We ran DFT-PBE on Li$_{2}$AgAl$_{3}$O$_{6}$ (#12) (-0.8% (001) biaxial strain) and found that its lattice constant a is 10.57 Å, its lattice constant b is 2.851 Å, its lattice constant c is 8.607 Å, its density is 4.399 g/cm³, its mean distance to the nearest neighbour is 1.997 Å and its shortest distance from Al to its first shell of neighbours is 1.881 Å. When GeTe (#62) is calculated with rev-vdW-DF2, the volume is 28.6 Å³ per atom. Measurements on GeTe (Fm-3m) find a volume of 27.16 Å³/atom (diffraction). We ran DFT (r2SCAN) on NaCl-type GdN (at 12 GPa) and found that its net magnetic moment is 3.50 μB per atom. When GdN (Fm-3m) at ambient pressure is measured, the saturation moment per atom is 3.3 μB (0 K). We ran DFT-PBEsol on Cd$_{2}$MnS$_{3}$ (#44) (+1.5% uniaxial strain parallel to [010]) and found that its largest spin moment on one atom is 4.114 μB, its energy relative to the unstrained cell is 0.745 meV/atom and its uniaxial stress, positive in tension is 0.733 GPa. We ran MACE-MPA-0 (machine-learned potential) on MgSn$_{5}$O$_{6}$ (#156) (remark: doubtful: it relaxed to a cell whose proportions differ from the given one's by over 8%) and found that its volume is 23.2 Å³ per atom. When Fe$_{3}$CoNi$_{3}$ (#44) is calculated with PET-OMat-S (machine-learned potential), the volume is 11.2 Å³ per atom. When Ti$_{4}$MoN$_{5}$ (#12) (-3% (001) biaxial strain) is calculated with DFT-PBEsol, the lattice constant a is 9.627 Å, the lattice constant b is 2.879 Å, the lattice constant c is 7.497 Å, the density is 6.569 g/cm³, the mean distance to the nearest neighbour is 2.054 Å and the shortest distance from Ti to its first shell of neighbours is 2.033 Å. We ran WC on InBeP (#129) and found that its density of states within about 0.2 eV of the Fermi level is 0.214 states/eV per atom. When SrScIr$_{4}$ (#216) (+4.5% biaxial strain parallel to (001), zero out-of-plane strain) is calculated with SevenNet-l3i5 (machine-learned potential), the energy relative to the unstrained cell is 78.30 meV/atom and the mean in-plane stress, positive in tension is 13.48 GPa. We ran EAM (force field) on FePd$_{3}$Cu$_{3}$Al (#115) (+1.6% (001) biaxial strain) and found that its energy relative to the unstrained cell is 1.631 meV/atom and its mean in-plane stress, positive in tension is 1.100 GPa. When Mg$_{5}$S$_{2}$Se$_{2}$Te (#119) is calculated with optB88-vdW, the bulk modulus is 45 GPa. We ran DFT (r2SCAN) on Cu2MnGaTe4 (I-4) (+1.6% biaxial strain parallel to (001)) and found that its density of states within about 0.2 eV of the Fermi level is 0.304 states/eV per atom, its spin polarisation near the Fermi level is 93.83 % and its largest spin moment on one atom is 4.077 μB. When Mo$_{2}$V$_{2}$S$_{7}$Se (#6) is calculated with optB88-vdW (remark: doubtful: it includes the strain energy of another functional's geometry), the formation energy is -1.04 eV per atom. We ran TASK on HfTiZr2S8 (I-42m) and found that its hole mass (harmonic mean over directions) is 0.684 m_e. When WSSe (#187) (-1% (0001) biaxial strain) is calculated with PBE+D3(BJ), the lowest optical phonon at the zone centre (negative if imaginary) is 29.08 cm⁻¹. When MgSiAs$_{2}$ (#33) is calculated with PET-OMAD-S (machine-learned potential), the shear modulus (Hill average) is 25.53 GPa, the Young's modulus (Hill average) is 66.99 GPa, the Poisson's ratio (Hill average) is 0.312, the longitudinal speed of sound in a polycrystal is 5.113 km/s, the transverse speed of sound in a polycrystal is 2.672 km/s and the elastic Debye temperature is 310.8 K.